Formula & Symmetry & Case & experiment & Theory & Remark & Result \\
\hline
TiWAl10 & P312 & +1% biaxial strain in the (0001) plane & - & MACE-MPA-0 (machine-learned potential) & - & volume 15.6 Å3/atom \\
Cd6LaSc & P4/mmm & - & - & HSE & - & DOS within ~0.2 eV of EF 0.312 states/eV per atom \\
RuFeCoGa & F-43m & - & - & HSE03 & - & magnetic moment per atom 1.19 μB/atom \\
cesium scandium iodide (Cs2ScI5) & P4/mmm & +1.5% strain applied along the [001] axis & - & HSE & - & calculated band gap 3.06 eV \\
4H-Ge & P63/mmc & +3% strain applied along the [0001] axis & - & SOGGA & - & ΔE vs. the undeformed cell 7.877 meV/atom; uniaxial normal stress (compression negative) 3.960 GPa \\
hafnium zirconium oxide (HfZr3O8) & P1 & under biaxial strain of +1.5% in the (001) plane & - & r²SCAN & - & longest O bond length in the first coordination shell 2.295 angstrom; lattice strain Δd/d0 of the (001) planes -1.000 % \\
calcium tin niobium oxide (Ca3SnNb2O9) & P-3m1 & - & - & GGA-PBEsol & - & calculated band gap 0.00 eV \\
BaCrS2O8 & R-3 & - & - & WC & - & DOS within ~0.4 eV of EF 0.232 states/eV per atom; spin polarization around the Fermi energy 100 %; max. atomic spin moment ms 3.688 μ_B \\
LaFeO3 & Imma & - & - & GGA-PBEsol & - & aggregate shear-wave velocity VS 3.064 km s⁻¹; Debye temperature (elastic) 449.5 K \\
CO2 & R-3c & at 0.5 gigapascals & CO2 (Pa-3) at ambient pressure: volume 14.82 Å³/atom (150 K, diffraction) & PET-MAD-S 1.6+D3(BJ) (machine-learned potential) & - & volume 13.6 Å3/atom \\
AlB4N5 & I-4 & - & - & GGA-PBEsol & - & wavenumber of the lowest-lying optical phonon at the Brillouin zone centre (negative if imaginary) 450.9 cm-1 \\
Co-Ni-Al compound Co3NiAl4 & P3m1 & - & - & HSE & - & calculated band gap 0.00 eV \\
Fe3TlGe2 & P6/mmm & - & - & rMS-RPBEl & not the ground state & DOS within ~0.2 eV of EF 0.550 states/eV per atom; spin polarization around the Fermi energy -8.88 %; max. atomic spin moment ms 1.857 μ_B \\
UFe4Si4 & I4/m & +3.6% biaxial strain in the (001) plane & - & HSE & not the ground state & calculated band gap 0.00 eV \\
In3Al4P4As3 & R3m & at 6 gigapascals & - & r²SCAN & - & hole effective mass mh* harmonically averaged over directions 0.291 m_e \\
Sr2HfAsO6 & P21/c & - & - & MACE-MPA-0 (machine-learned potential) & - & volume 13.4 Å3/atom \\
Al2TeS4 & C2/m & - & - & DFT-LDA & - & calculated min. direct gap 1.599 eV \\
cesium zinc silicide (Cs2ZnSi) & Cmcm & -3% equibiaxial strain in (001), other strain components zero & - & HSE & - & mean distance to the closest neighbouring atom 3.038 angstrom; shortest Cs–neighbor distance in the first coordination shell 3.716 angstrom; longest Cs bond length in the first coordination shell 4.305 angstrom \\
Mo10B4AsP & I422 & +2% strain applied along the [100] axis & - & r²SCAN+D3(BJ) & - & DOS within ~0.4 eV of EF 0.638 states/eV per atom; ΔE vs. the undeformed cell 5.067 meV/atom; uniaxial normal stress (compression negative) 6.252 GPa \\
CuInSTe & R3m & - & - & TASK & - & DOS within ~0.2 eV of EF 0.186 states/eV per atom \\
Ce-Ga compound CeGa & Pm-3m & - & - & DFT-LDA & - & magnetic moment per atom 0.30 μB/atom \\
In2SeS & - & atomically thin sheet & - & GGA-PBEsol & - & electron effective mass m* 0.21 m_e \\
Ag5RhPt2 & P3m1 & - & - & r²SCAN & - & volume 16.2 Å3/atom \\
C28H12F4N4O2S2 & P-1 & at 4 gigapascals & - & HSE06+D3 & doubtful & electron effective mass m* 1.30 m_e \\
Cs2CrClBr5 & I4mm & under biaxial strain of +1.2% in the (001) plane & - & r²SCAN & - & a-axis lattice constant 7.313 angstrom; lattice parameter c 11.30 angstrom; mass density 4.136 g/cm^3; mean distance to the closest neighbouring atom 2.724 angstrom; shortest Cr–neighbor distance in the first coordination shell 2.328 angstrom; longest Cr bond length in the first coordination shell 2.530 angstrom \\
lanthanum nickel oxide (La2NiO4) & I4/mmm & strained +1.8% in shear between [100] and [001] & unstrained La2NiO4 (phase not stated): ordered moment 1.68 μB (for Ni, neutron diffraction) & vdW-DF-cx & not the ground state & DOS within ~0.2 eV of EF 0.238 states/eV per atom; spin polarization around the Fermi energy -19.49 %; max. atomic spin moment ms 0.659 μ_B \\
Y2SiWO8 & I-4 & - & - & HSE & - & electron effective mass m* 2.06 m_e \\
PbHgS2 & P3m1 & at 2 GPa & - & SCAN & doubtful & electron effective mass m* 0.36 m_e \\
BaAg2SiS3Se & Cmc21 & - & - & HSE & - & total-energy difference E − E(ordered Cm) -0.294 meV/atom \\
Ru-Rh-Ni-Co compound Ru2RhNi2Co5 & R-3m & - & - & r²SCAN & - & mass density 9.732 g/cm^3; mean distance to the closest neighbouring atom 2.451 angstrom; a-axis lattice constant 4.109 angstrom; lattice parameter c 25.11 angstrom; mean distance between the Co site and its first-shell neighbors 2.665 angstrom \\
Gd4SnPTe2 & P2/m & P2/m-type order, 46% pairs of dissimilar atoms & - & GGA-PBEsol & - & DOS within ~0.4 eV of EF 1.893 states/eV per atom; spin polarization around the Fermi energy -82.59 %; max. atomic spin moment ms 6.940 μ_B \\
magnesium vanadium oxide (MgVO3) & R-3 & AFM, alternating (10-10) planes & - & HISS & - & calculated band gap 4.37 eV \\